{"compound": "calcite-type CdCO3", "method": "DFT-PBE", "remark": "without LO-TO splitting", "top zone-centre optical mode [1/cm]": 1354, "experimental value": "highest zone-centre phonon 1393 cm⁻¹ (powder, Raman at ambient conditions)"}
{"compound": "K4Mn3O6", "space_group": "P-1, #2", "method": "PBE+U", "calculated band gap on the k-point mesh, which may exceed the true gap (0 if below 0.1 eV) [eV]": 0.20}
{"compound": "CoNiSi4", "space_group": "P4/mmm", "system": "at 6 GPa", "method": "CHGNet 0.3.0 (machine-learned potential)", "lowest ω_opt(Γ) (< 0 if imaginary) [1/cm]": 53.33}
{"compound": "Ta3VO10", "space_group": "Pm, #6", "method": "MACE-MPA-0+D3(BJ) (machine-learned potential)", "remark": "without LO-TO splitting", "top zone-centre optical mode [1/cm]": 916}
{"compound": "SnSSe", "system": "freestanding sheet", "method": "DFT (LDA)", "ionization potential (IP) [eV]": 6.34}
{"compound": "LiZn2O3", "space_group": "C2/c", "system": "-0.8% uniaxial strain along [010]", "method": "DFT-r2SCAN", "first-shell Li bond distance (max.) [angstrom]": 2.157}
{"compound": "bixbyite In2O3", "space_group": "Ia-3, #206", "method": "DFT-r2SCAN", "formation energy per atom [eV/atom]": -1.85, "experimental value": "formation enthalpy -930.9 kJ/mol (298 K)"}
{"compound": "Cd5PbSe6", "space_group": "P-3m1", "method": "PET-OMAD-S (machine-learned potential)", "Voigt–Reuss–Hill shear modulus [GPa]": 27.28, "VRH-averaged elastic modulus E [GPa]": 71.35, "elastic modulus C11 [GPa]": 95.83, "elastic modulus C12 [GPa]": 41.07, "elastic modulus C13 [GPa]": 47.43, "elastic modulus C33 [GPa]": 92.97}
{"compound": "TaRuCN", "space_group": "P3m1, #156", "method": "DFT-r2SCAN", "formation energy per atom [eV/atom]": -0.15}
{"compound": "CsCdMnF6", "space_group": "Imma, #74", "method": "PBE+U", "volume [A^3/atom]": 18.3}
{"compound": "La5YO9", "space_group": "R3, #146", "method": "SevenNet-0 (machine-learned potential)", "lowest ω_opt(Γ) (< 0 if imaginary) [1/cm]": 62.36}
{"compound": "rock salt BaSe", "space_group": "Fm-3m, #225", "method": "DFT-r2SCAN", "calculated direct gap E_g,dir [eV]": 2.593, "experimental value": "smallest direct gap 3.66 eV (NaCl structure, 2 K, at X)"}
{"compound": "TaMoN2Cl2", "space_group": "P-6m2, #187", "method": "PBE+D3(BJ)", "lowest ω_opt(Γ) (< 0 if imaginary) [1/cm]": -489.2}
{"compound": "MnNi", "space_group": "Amm2, #38", "system": "+2% uniaxial deformation along [010]", "method": "DFT-PBEsol", "volume [A^3/atom]": 10.8, "experimental value": "unstrained MnNi (P4/mmm): volume 11.89 Å³/atom (diffraction)"}
{"compound": "TiSSe", "system": "freestanding sheet", "method": "DFT-PBE", "ionization potential (IP) [eV]": 6.16}
{"compound": "NaAgCl2", "space_group": "P-3m1, #164", "method": "PET-OMat-S (machine-learned potential)", "formation energy per atom [eV/atom]": -1.26}
{"compound": "SrTiO3", "space_group": "P4mm, #99", "method": "WC", "calculated direct gap E_g,dir [eV]": 2.247, "experimental value": "SrTiO3 (perovskite, Pm-3m): smallest direct gap 3.75 eV (ellipsometry)"}
{"compound": "CdZnSc4O8", "space_group": "F-43m, #216", "method": "DFT-PBEsol", "elastic modulus C44 [GPa]": 79.44, "Poisson's ratio (Voigt–Reuss–Hill average)": 0.320, "longitudinal wave velocity of the polycrystalline aggregate [km/s]": 7.215, "v_t (polycrystal) [km/s]": 3.716, "Debye temperature from elastic constants [K]": 535.5}
{"compound": "antifluorite Mg2Sn", "space_group": "Fm-3m, #225", "system": "using the Mg2Pb cell parameters", "method": "vdW-DF2", "remark": "without LO-TO splitting", "top zone-centre optical mode [1/cm]": 190, "experimental value": "unstrained Mg2Sn (antifluorite, Fm-3m): highest zone-centre phonon 221 cm⁻¹ (ceramic, 300 K, Raman spectroscopy)"}
{"compound": "cubic SrF2", "method": "DFT (LDA)", "Voigt–Reuss–Hill shear modulus [GPa]": 37.52, "VRH-averaged elastic modulus E [GPa]": 98.27, "elastic modulus C11 [GPa]": 140.1, "elastic modulus C12 [GPa]": 58.92, "elastic modulus C44 [GPa]": 35.61, "experimental value": "shear modulus 35 GPa (298 K, ultrasonic pulse superposition), Young's modulus 89 GPa, C11 123.5 GPa (fluorite, single crystal, 300 K, ultrasonic), C12 44.6 GPa (single crystal, 298 K, adiabatic), C44 31.7 GPa (single crystal)"}
{"compound": "BTaC2", "space_group": "P63mc", "method": "r2SCAN+rVV10", "volume [A^3/atom]": 10.6}
{"compound": "quaternary Heusler VMnCoAl", "method": "rSCAN", "remark": "doubtful: the gap is so narrow that the bands may be inverted", "orientationally averaged effective hole mass (harmonic average) [m0]": 0.765}
{"compound": "Sr4MgV3O12", "space_group": "P1, #1", "method": "DFT-r2SCAN", "highest spin magnetic moment among all atomic sites [μ_B]": 0.880}
{"compound": "SiGe", "space_group": "Pmma", "method": "rSCAN", "volume [A^3/atom]": 21.4}